r2SCAN meta-GGA gives FeBe2B2 in C2/m, No. 12 a cell volume per atom of 8.2 A^3/atom. r2SCAN meta-GGA gives BaCaPtAs2 in Cmc2_1, No. 36 a cell volume per atom of 25.6 A^3/atom. r²SCAN+rVV10 gives WSbO5 in P2_1, No. 4 a cell volume per atom of 12.5 A^3/atom. r²SCAN+rVV10 predicts that NiSe2 in R-3m has a cell volume per atom of 20.0 A^3/atom. When NiSe2 (Pa-3) is measured, the volume is 17.67 Å³/atom (diffraction). HSEsol gives RbK2Na6Sb3 in P-3m1, No. 164 a cell volume per atom of 28.6 A^3/atom. r2SCAN meta-GGA gives Ag2O3 in Fdd2, No. 43 (spin polarisation off) a cell volume per atom of 12.5 A^3/atom. Measurements on Ag2O3 (Fdd2) find a volume of 12.36 Å³/atom (diffraction). r2SCAN meta-GGA gives FeIr in P6_3/mmc, No. 194 a cell volume per atom of 13.3 A^3/atom. r2SCAN meta-GGA gives Au2AgGa in Pmc2_1, No. 26 a cell volume per atom of 17.8 A^3/atom. r2SCAN meta-GGA gives Cu2Au4O3 in Pm, No. 6 a cell volume per atom of 13.4 A^3/atom. r2SCAN meta-GGA gives GdCu2AlCr8S16 in P-4m2, No. 115 a cell volume per atom of 18.3 A^3/atom. r²SCAN+U+rVV10 predicts that CoWO3(SeO4) in P2_1/c, No. 14 has a cell volume per atom of 12.5 A^3/atom. r²SCAN+rVV10 predicts that Zn2(CO3)S in P2, No. 3 has a cell volume per atom of 12.1 A^3/atom. r²SCAN+rVV10 predicts that Ni2Hf2GeTe5 in R-3m, No. 166 has a cell volume per atom of 24.5 A^3/atom. r2SCAN meta-GGA gives TaN in P63/mmc a cell volume per atom of 10.7 A^3/atom. In experiments on TaN (P6/mmm), the volume is 11.31 Å³/atom (diffraction). r²SCAN+rVV10 gives SF4 in P-42_1m, No. 113 (spin polarisation off) a cell volume per atom of 15.0 A^3/atom. r2SCAN meta-GGA predicts that Fe3Sn7 in Im-3m, No. 229 has a cell volume per atom of 21.0 A^3/atom.